Simulation summary

When Al19VTe10S20(15-1) in P1 is calculated with r2SCAN+rVV10, the surface energy is 0.78 J/m².
We ran r2SCAN on the (51-1) surface of Ti2Pd5 in C2/c and found that its work function is 4.49 eV.
When Mg2Zn5O7(001) in I4/mmm is calculated with r2SCAN (remark: on (001), next to O and Zn), the barrier to splitting gaseous H2 in r2SCAN is 0.67 eV and the transition-state energy for splitting H2 in r2SCAN is 0.67 eV.
When SrCu9Al4 in R-3m is calculated with r2SCAN, the bulk modulus is 99 GPa.
We ran r2SCAN on KBa7Sr7Gd(O2)16 in P1 (remark: the magnetic order is undecided) and found that its largest atomic moment is 6.86 μB, its magnetisation is 0.11 T and its lead of parallel spins over the best other order is 0.0 meV per magnetic atom.
We ran r2SCAN on Zr3N2 in R-3c and found that its density is 6.93 g/cm³, its energy above competing phases is 31 meV/atom, its cohesive energy is 6.91 eV/atom and its states at Fermi level is 0.38 per eV per atom.
We ran r2SCAN on KHfON in P4/nmm and found that its energy of formation is -2.21 eV per atom.
When Sc5Ir2O12 in C2/m is calculated with PBE0, the net moment is 0.00 μB per atom.
When SnGe7 in P-43m is calculated with HSE06, the computed least direct gap is 0.21 eV and the computed band gap with spin-orbit coupling is 0.08 eV. Measurements on SnGe7 (alloy, Fd-3m) find a band gap of 0.49 eV (film, 4 K, photoluminescence peak) and a band gap of 0.46 eV (film, 295 K, photoluminescence peak).
When LiHf3NiPd2AlSn2 in Imm2 is calculated with r2SCAN, the volume is 18.2 Å³ per atom.
When Sr6TiSi5O18 in C2 is calculated with r2SCAN+rVV10, the energy of formation is -3.31 eV per atom.
When Gd2Pd2O7(100) in Imma is calculated with r2SCAN, the ionization potential is 4.62 eV.
When Li2Be2O3 in P43212 is calculated with r2SCAN, the net moment is 0.00 μB per atom.
When Sr3ONF in Pnma is calculated with HSE06, the energy of formation is -2.16 eV per atom.
We ran PBEsol on the (111) surface of HfRe in Pm-3m and found that its surface energy is 3.00 J/m².
When Gd(CN2)F in Pnma is calculated with r2SCAN (remark: the magnetic order is undecided), the net moment is 0.00 μB per atom.